MnPt5Ni6 in P4/mmm, +1% biaxial strain in the (001) plane by PBEsol -> cell volume per atom 13 Å³/atom
AgBr in F-43m, +1.5% biaxial strain in the (001) plane by SevenNet-0 (machine-learned potential) -> cell volume per atom 32 Å³/atom [experiment: unstrained AgBr (Fm-3m): volume 24.07 Å³/atom (diffraction)]
Cd1 Mg2 O3 in Immm, biaxially strained by -3% in the (001) plane by PBEsol -> cell volume per atom 10 Å³/atom
La2Co3 in Cmce, +2.4% uniaxial strain along [001] by PET-OMat-S (machine-learned potential) -> cell volume per atom 19 Å³/atom [experiment: unstrained La2Co3 (Cmce): volume 19.59 Å³/atom (diffraction)]
C2 Ca3 Cd2 Hf3 in P4̄m2, biaxially strained by -1.5% in the (001) plane by PBEsol -> cell volume per atom 20 Å³/atom
Al1 La1 O3 in I4/mcm by PBEsol -> cell volume per atom 11 Å³/atom [experiment: Al1 La1 O3 (Pm-3m): volume 11.11 Å³/atom (diffraction)]
Se1 Sn2 Te1 in R3̄m by PBEsol -> cell volume per atom 29 Å³/atom
C1 N1 Ni8 in P4/mmm, moments aligned ferromagnetically by PBE -> cell volume per atom 10 Å³/atom
Al1 Cu1 in P6̄m2 by PET-OMat-S (machine-learned potential) -> cell volume per atom 14 Å³/atom [experiment: Al1 Cu1 (C2/m): volume 14.03 Å³/atom (diffraction)]
In2TeSe in R3m by MACE-MPA-0+D3(BJ) (machine-learned potential) -> cell volume per atom 33 Å³/atom
Hf2 N5 Ti3 in I4/mmm by MACE-MPA-0 (machine-learned potential) -> cell volume per atom 11 Å³/atom
PbSb2O6 in P-31m by PBEsol -> cell volume per atom 15 Å³/atom [experiment: volume 14.49 Å³/atom (diffraction)]
K2 O7 Sb2 V2 in P3̄m1 by PBE+U -> cell volume per atom 20 Å³/atom
Ru1 Y3 in Pnma, biaxially strained by -3% in the (001) plane by PBEsol -> cell volume per atom 25 Å³/atom
A-type La₂O₃ by MS2 -> cell volume per atom 16 Å³/atom [experiment: La2O3 (Ia-3): volume 18.62 Å³/atom (diffraction)]
Cd4 S1 Se2 Te1 in Cm, uniaxial [010] strain of -3% by PBE -> cell volume per atom 30 Å³/atom
33R-SiC, uniaxial [11̄00] strain of -0.5% by PET-MAD-S 1.6+D3(BJ) (machine-learned potential) -> cell volume per atom 10 Å³/atom [experiment: unstrained SiC (P3m1): volume 10.35 Å³/atom (diffraction)]
C1 Ge3 in Cm by LDA -> cell volume per atom 16 Å³/atom
Ge1 Ni2 in P6₃/mmc, external pressure of 20 GPa by PET-OMat-S (machine-learned potential) -> cell volume per atom 11 Å³/atom
SrSnO3 in P4/mbm by MACE-MPA-0 (machine-learned potential) -> cell volume per atom 14 Å³/atom [experiment: SrSnO3 (Pnma): volume 13.13 Å³/atom (diffraction)]
O5 Sn1 W1 in I4mm by PET-OMAD-S (machine-learned potential) -> cell volume per atom 19 Å³/atom
SrZrPd2Bi2 in R3m by PET-OMat-S (machine-learned potential) -> cell volume per atom 26 Å³/atom
O4 Si1 Ti1 in P6̄m2, uniaxial [11̄00] strain of +1% by rigid-ion Morse (force field) -> cell volume per atom 20 Å³/atom
Si2CGe in P3m1, +1% biaxial strain in the (0001) plane by PBEsol -> cell volume per atom 16 Å³/atom
Cs2SnICl5 in I4mm, +3% biaxial strain in the (100) plane by PBE -> cell volume per atom 39 Å³/atom
Fe1 Ni9 Pt2 in P4/mmm by PET-OMat-S (machine-learned potential) -> cell volume per atom 12 Å³/atom
Ge1 Hf1 O7 Sc2 in Cmc2₁ by SevenNet-l3i5+D3(BJ) (machine-learned potential) -> cell volume per atom 12 Å³/atom
Cu5 Ir1 in R3̄m, external pressure of 6 GPa by PBE -> cell volume per atom 13 Å³/atom
Al3PAs2 in Cc by PBE -> cell volume per atom 23 Å³/atom
Al3 B4 In1 N8 in Pmm2 by PBE+D3(BJ) -> cell volume per atom 11 Å³/atom
Cu5 Ni1 Sn2 in Pm, uniaxial [001] strain of +0.8% by PET-OMat-S (machine-learned potential) -> cell volume per atom 14 Å³/atom
Cu in Fm-3m by revTPSS -> cell volume per atom 11 Å³/atom [experiment: volume 11.81 Å³/atom (diffraction)]